First-principles data

With DD-r2SCANH, we obtain for wurtzite-derived Zn2PN3 (+2.4% uniaxial strain along [100]) a computed band gap of 4.58 eV. In experiments on unstrained Zn2PN3 (Cmc21), the band gap is 3.7 eV (powder, diffuse reflectance). With HSE06+BSE, we obtain for C6H8O4 [P1] (+3.6% biaxial strain in the (010) plane, other dimensions held) a binding energy of the lowest direct exciton of 2.778 eV and an energy of the lowest bright exciton of 4.153 eV. With LAK, we obtain for Bi2GaTi3Zr3 [P-62m] a density of states within about 0.2 eV of the Fermi level of 0.252 states/eV per atom. Calculations on WNbS4 [Cm] with GFN1-xTB (tight binding) yield a density of states within about 0.2 eV of the Fermi level of 0.720 states/eV per atom. Calculations on IrCo7 [P4/mmm] with HSE06 yield a magnetic moment of 1.87 μB per atom. With HSE06, we obtain for LaAsS4 [I41/a] a computed smallest direct gap of 1.577 eV. With PBEsol, we obtain for Sn2Cu3NiCo2 [Pm] (-1% uniaxial strain along [001]) a density of states within about 0.2 eV of the Fermi level of 0.752 states/eV per atom, a spin polarisation near the Fermi level of -35.39 %, a largest spin moment on one atom of 0.978 μB, an energy relative to the unstrained cell of 0.672 meV/atom and a uniaxial stress, positive in tension of -1.559 GPa. With LDA, we obtain for AlCdMg6 [P4/mmm] (remark: doubtful: it includes the strain energy of another functional's geometry) a formation energy of -0.03 eV per atom. Calculations on CrZnF6 [R-3] with PBEsol yield a volume of 12.0 Å³ per atom. With HISS, we obtain for MgVF6 [C2/m] (C2/m order with 56% unlike pairs) a largest spin moment on one atom of 0.825 μB. Calculations on SrH2S2 [P-3m1] with LDA yield a volume of 20.0 Å³ per atom. With r2SCAN, we obtain for MnCa2O3 [Immm] (+3.6% uniaxial strain along [010]) an electron effective mass of 1.02 electron masses.